Computed values

1. PrBC (space group I4mm, no. 107): GGA-PBEsol net magnetic moment μ 0.55 μB per atom
2. fcc iridium: GGA-PBEsol elastic tensor component C44 283.7 GPa, Hill-averaged Poisson ratio 0.241, polycrystalline longitudinal elastic wave velocity vl 5.617 km s⁻¹, isotropic aggregate VS 3.281 km s⁻¹, Debye temperature derived from elastic moduli 448.5 K; vs measured: C44 270 GPa (0 K), Poisson's ratio 0.26, longitudinal speed of sound 5.38 km/s (298 K), transverse speed of sound 3.14 km/s (cubic, 0 K), Debye temperature 420 K (cubic)
3. PtPdSi2 (space group Pmn21, no. 31), +3% [010] uniaxial strain, lateral dimensions fixed: GGA-PBE electronic density of states near the Fermi level (within about 0.2 eV) 0.250 states/eV per atom
4. ordered In0.75Ga0.25N (space group P3m1, no. 156): LAK calculated smallest direct gap 0.471 eV
5. Os2BSb (space group P21, no. 4): SevenNet-l3i5 (machine-learned potential) (remark: doubtful: it relaxed to a cell whose proportions differ from the given one's by over 8%) V/N 15.9 Å3/atom
6. GeBi3SbTe7 (space group P3m1, no. 156), 2 GPa: HSE (remark: doubtful: the step to a band edge, which was taken from another method's bands, may not hold here) calculated smallest direct gap 0.481 eV
7. zinc-blende silicon carbide, +2.4% [001] uniaxial strain, lateral dimensions fixed: GGA-PBEsol me* 0.29 m0; vs measured: unstrained SiC (zincblende, F-43m): electron mass 0.31 m_e
8. Mg2AsCl (space group R3m, no. 160): HSE calculated smallest direct gap 0.640 eV
9. D022 vanadium trialuminide (space group I4/mmm, no. 139), +1.2% isotropic strain within the (001) plane: PET-MAD-S 1.6 (machine-learned potential) energy relative to the unstrained structure 4.271 meV/atom, average in-plane stress (tensile positive) 3.908 GPa
10. BaPbHfZrO6 (space group I-4, no. 82): HSE calculated smallest direct gap 4.698 eV
11. hexagonal manganese arsenide: optB88-vdW electronic density of states near the Fermi level (within about 0.2 eV) 0.717 states/eV per atom, average Fermi velocity 3.442 10⁵ m/s, spin polarization near EF -23.87 %, maximum local spin moment 2.743 μ_B; vs measured: ordered moment 2.7 μB (NiAs type, powder, for Mn, 293 K, magnetic form factor extrapolated to zero scattering vector, neutron diffraction)
12. WMoS2Te2 (space group P-6m2, no. 187), -0.8% isotropic strain within the (10-10) plane: rev-vdW-DF2 unit-cell parameter c 13.15 angstrom, volumetric mass density 7.812 g/cm³, average distance from each atom to its closest neighbor 2.580 angstrom, minimum distance from Mo to its nearest neighbors 2.451 angstrom, first-shell Mo bond distance (max.) 2.460 angstrom, (10-10) out-of-plane strain 0.420 %
13. In2Sb2STe5, 2D sheet: PET-OMat-S (machine-learned potential) ΔHf -0.21 eV per atom
14. ordered Hf0.75Ti0.25S2 (space group P2/m, no. 10): GLLB-SC harmonic average of the effective mass of holes over crystal directions 0.653 m0
15. zirconium nitride (space group P63/mmc, no. 194), -4.5% biaxial strain in (0001), no Poisson relaxation: GGA-PBE electronic density of states near the Fermi level (within about 0.2 eV) 0.287 states/eV per atom, energy relative to the unstrained structure 103.4 meV/atom, average in-plane stress (tensile positive) -33.06 GPa
16. B1 cadmium telluride: GGA-PBE ΔHf -0.28 eV per atom; vs measured: CdTe (F-43m): formation enthalpy -102 kJ/mol, or -0.529 eV/atom (298 K)
17. Sn5Mg3O8 (space group P4mm): LDA+U harmonic average of the effective mass of holes over crystal directions 1.345 m0
18. LiZn (space group P42/mmc, no. 131): GGA-PBE (remark: doubtful: it includes the strain energy of another functional's geometry) energy relative to the Fd-3m ordering 40.08 meV/atom
19. emplectite (CuBiS2), under uniaxial strain of -1.5% in the [100] direction: GGA-PBE unit-cell edge length a 6.200 angstrom, cell parameter along the b axis 3.961 angstrom, unit-cell parameter c 14.58 angstrom, volumetric mass density 6.246 g/cm³, average distance from each atom to its closest neighbor 2.384 angstrom, minimum distance from Bi to its nearest neighbors 2.595 angstrom; vs measured: CuBiS2 (Pnma): a = 6.134, b = 3.911, c = 14.548 Å (diffraction, on the paper's own axes); unstrained CuBiS2 (emplectite, Pnma): density 6.38 g/cm³ (298 K, specific gravity)
20. MgZn5Se6 (space group Pmm2): GGA-PBEsol low-frequency dielectric constant 9.7
21. Cs2Cu2TiSe4 (space group P42/mcm, no. 132), 1 GPa: CHGNet 0.3.0 (machine-learned potential) V/N 27.1 Å3/atom; vs measured: Cs2Cu2TiSe4 (P42/mcm) at ambient pressure: volume 27.08 Å³/atom (153 K, diffraction)
22. In2AlSb2As (space group P3m1, no. 156): GGA-PBEsol bulk elastic modulus 50 GPa
23. Cd3HgS3Se (space group P3m1, no. 156), +3.6% shear deformation between [1-100] and [11-20]: SevenNet-0 (machine-learned potential) energy relative to the unstrained structure 1.399 meV/atom, shear stress 0.456 GPa
24. ordered W0.5Mo0.5Se2 (space group P-6m2, no. 187): DFT-LDA V/N 19.4 Å3/atom
25. K2NiF4-type Sr2ZrO4, -1.5% isotropic strain within the (001) plane: GGA-PBEsol (remark: doubtful) me* 0.50 m0
26. BiAlS3 (space group R3c, no. 161), 1 GPa: GGA-PBE calculated band-gap energy 1.35 eV
27. Sb4Se3Te3 (space group Pmn21), -1% biaxial strain in the (010) plane: PBE+D3(BJ) unit-cell edge length a 4.073 angstrom, cell parameter along the b axis 12.23 angstrom, unit-cell parameter c 11.46 angstrom, volumetric mass density 6.436 g/cm³, average distance from each atom to its closest neighbor 2.787 angstrom, minimum distance from Sb to its nearest neighbors 2.649 angstrom
28. K3NbO8 (space group I-42m): revTPSS V/N 15.8 Å3/atom
29. ScHf2TaO8 (space group I-4, no. 82), +1% isotropic strain within the (001) plane: GGA-PBEsol (remark: doubtful) harmonic average of the effective mass of holes over crystal directions 1.740 m0
30. ZnCdSe2 (space group P3m1): r²SCAN V/N 25.7 Å3/atom
31. K2Hg3Pb2S8 (space group C2): GGA-PBEsol calculated smallest direct gap 1.161 eV
32. Co2NiSi6 (space group I4/mmm, no. 139), under uniaxial strain of -2% in the [100] direction: MACE-MPA-0 (machine-learned potential) wavenumber of the lowest-lying optical phonon at the Brillouin zone centre (negative if imaginary) 137.9 cm⁻¹